DFT results

## Ge2 Ni3 Pt3 Si1 [#6], (001)-plane biaxial strain: -1.5%
PBE results
computed E_g: 0.00 eV

## In2Ga [P-62m]
rSCAN results
remark: doubtful
N(E) within ~0.2 eV of E_F: 0.383 states/eV per atom

## Nb1 O4 Ta1 [#65], at 12 GPa
PBE results
N(E) within ~0.2 eV of E_F: 0.449 states/eV per atom

## B2 KI
LDA results
Poisson's ratio (Hill): 0.285
measured: KI (Fm-3m): Poisson's ratio 0.29 (polycrystal, 298 K)

## L12 LaPb3
PET-MAD-S 1.6 (machine-learned potential) results
volume per atom: 30.3 A^3/atom
measured: volume 29.52 Å³/atom (diffraction)

## Al1 C2 Ga1 Mn6 [#123]
SevenNet-0 (machine-learned potential) results
wavenumber of the lowest-lying optical phonon at the Brillouin zone centre (negative if imaginary): -74.10 1/cm

## Hf1 Re1 S2 Te2 [#156], cell parameters taken from MoReS2Te2
LDA results
computed E_g: 0.00 eV

## ScCdInO4 [R3m], at 7.5 GPa
PBEsol results
unit cell dimension a: 3.404 Å
c: 27.40 Å
mass per unit volume: 6.091 g/cm3
avg. NN distance r_NN: 2.074 Å
minimum first-shell distance around Cd: 2.128 Å
maximum distance from Cd to its first-shell neighbors: 2.153 Å

## Hg2 Pb2 S1 Se3 [#6]
PBE results
average distance from the Hg site to its 6 nearest neighbors: 3.152 Å

## As1 Ca1 I1 Mg1 [#25], (001) biaxial strain, ε_∥ = +3%, ε_⊥ = 0
PBEsol results
avg. NN distance r_NN: 2.778 Å
minimum first-shell distance around Ca: 2.831 Å
maximum distance from Ca to its first-shell neighbors: 3.178 Å

## TiMoRh3Co3 [P4mm], +0.8% biaxial strain in the (001) plane
PBEsol results
ε_⊥ (normal to the (001) plane): -0.768 %

## Ga1 N4 Sc3 [#215]
PET-OMAD-S (machine-learned potential) results
compression modulus: 149 GPa

## Co1 Fe1 [#15]
PBE results
N(E) within ~0.4 eV of E_F: 0.744 states/eV per atom
degree of spin polarisation around E_F: -55.43 %
largest local spin magnetic moment μ_spin: 2.656 Bohr magnetons
energy per atom referenced to the P21/m atomic arrangement: -25.86 meV/atom
measured: Co1 Fe1 (Pm-3m): ordered moment 2.9 μB (for Fe)

## Cu1 Fe1 Mn6 [#200]
PBEsol results
remark: doubtful
N(E) within ~0.2 eV of E_F: 1.282 states/eV per atom

## Bi1 In5 Sb4 [#160]
PET-OMAD-S+D3(BJ) (machine-learned potential) results
wavenumber of the lowest-lying optical phonon at the Brillouin zone centre (negative if imaginary): 22.45 1/cm

## S3 Sb2 Y4 [#215]
LAK results
remark: doubtful: the gap is so narrow that the bands may be inverted
directionally averaged hole effective mass (harmonic mean): 0.142 mₑ

## Pb3C2Ge [Imm2]
PBEsol results
formation enthalpy: 1.15 eV/atom

## Co6 Ge5 Ni1 Zr1 [#187]
PBEsol results
formation enthalpy: -0.30 eV/atom

## Ca3ZnF8 [Cmmm], -1.2% biaxial strain in the (100) plane
PBEsol results
unit cell dimension a: 7.157 Å
b-axis lattice constant: 7.072 Å
c: 6.798 Å
mass per unit volume: 3.258 g/cm3
avg. NN distance r_NN: 2.117 Å
minimum first-shell distance around Ca: 2.208 Å

## Al1 La2 O6 Y1 [#187]
r²SCAN results
volume per atom: 15.2 A^3/atom

## Co3 Ir1 [#36], (001) biaxial strain, ε_∥ = +1.6%, ε_⊥ = 0
PBE results
total magnetic moment per atom: 1.37 μ_B/atom

## Ge3 Si5 [#6], -2.4% [100] uniaxial strain, lateral dimensions fixed
Tersoff (force field) results
strain energy E_s: 6.499 meV/atom
uniaxial normal stress (compression negative): -4.147 GPa

## Ge1 Pd1 Pt1 [#6]
PBE results
N(E) within ~0.2 eV of E_F: 0.239 states/eV per atom

## Al2 Mg1 O6 Si1 [#187]
PBE results
remark: doubtful
directionally averaged hole effective mass (harmonic mean): 2.240 mₑ